First-principles data

According to TPSS, the m-HfO₂(001) surface (d_slab = 10.3 Å) has a calculated E_gap of 4.04 eV. When bulk HfO2 (P21/c) is measured, the band gap is 5.9 eV. According to DFT-LDA, 3R-MoS2 [R3m] has a calculated E_gap of 0.82 eV. At the PBE0@PBE level, a two-dimensional crystal of LiO₄I [I4₁/a] (1L) shows a calculated E_gap of 5.45 eV. At the GGA-PBE level, HfSi₂N₄ [I4̄2d] shows a calculated E_gap of 3.17 eV. At the PBE0@PBE level, a two-dimensional crystal of Ge₂Bi₂Se₅ [P3̄m1] (2-layer) shows a calculated E_gap of 1.36 eV. At the DFT-LDA level, moganite (SiO2) [C2/c] shows a calculated E_gap of 5.73 eV. When SiO2 (amorphous) is measured, the band gap is 8.9 eV (approximate). At the HSE level, the (100) facet of rutile (TiO₂) (d_slab = 11.5 Å) shows a calculated E_gap of 3.59 eV. In experiments on bulk TiO2 (rutile, P42/mnm), the band gap is 3.0 eV (bulk). At the GGA-PBEsol level, the (100) surface of Ni4As3Bi [Imm2] (9.2 Å film) shows a calculated E_gap of 0.00 eV. At the rev-vdW-DF2 level, a two-dimensional crystal of antimonselite (Sb₂Se₃) (2-layer) shows a calculated E_gap of 0.71 eV. Experiment gives bulk Sb2Se3 (orthorhombic, Pnma) a band gap of 1.2 eV. According to DFT-LDA, the AlScO₃(112̄0) surface [R3c] (d_slab = 10.1 Å) has a calculated E_gap of 3.91 eV. At the TPSS level, VWC [P3m1] shows a calculated E_gap of 0.00 eV. At the PBE+D3(BJ) level, HfZrS4 [P2/m] shows a calculated E_gap of 0.71 eV. At the HSE level, a (010)-oriented film of ordered Sc₀.₅In₀.₅N (about 9 Å thick, with yttrium in place of the outermost scandium) shows a calculated E_gap of 2.29 eV. According to PBE0@PBE, Zn4SSeTe2 [Pm] has a calculated E_gap of 2.79 eV. At the r2SCAN+rVV10 level, the AuMg₃(0001) surface [P6₃/mmc] (d_slab = 8.5 Å) shows a calculated E_gap of 0.00 eV. At the GGA-PBE level, the SnO₂(0001) surface [P3₂21] (d_slab = 10.4 Å) shows a calculated E_gap of 1.79 eV. In experiments on bulk SnO2 (phase not stated), the band gap is 3.6 eV (macroscopic bulk).